| formula | symmetry | theory | remark | enthalpy of formation [eV per atom] | measured |
|---|---|---|---|---|---|
| iron cobalt germanide FeCo2Ge | P4/mmm, No. 123 | PBEsol | - | -0.15 | FeCo2Ge (Fm-3m): formation enthalpy = -46 kJ/mol, or -0.12 eV per atom (give or take 0.022, at 298 K, by direct synthesis calorimetry) |
| Mo-Al compound MoAl5 | R-3c, No. 167 | OFR2 | doubtful: it includes the strain energy of another functional's geometry | -0.24 | - |